1. lutetium barium copper oxide (LuBa$_{2}$Cu$_{3}$O$_{6}$) in P4/mmm: r2SCAN V/N 14.5 Å³/atom [measured: volume 14.55 Å³/atom (diffraction)]
2. hafnium zirconium nitride (Hf$_{3}$ZrN$_{4}$) in Pm$\bar{3}$m, V$_{N}$[0] (next to 6 Hf), 32-atom cell, from the pure elements: r2SCAN formation energy 3.55 eV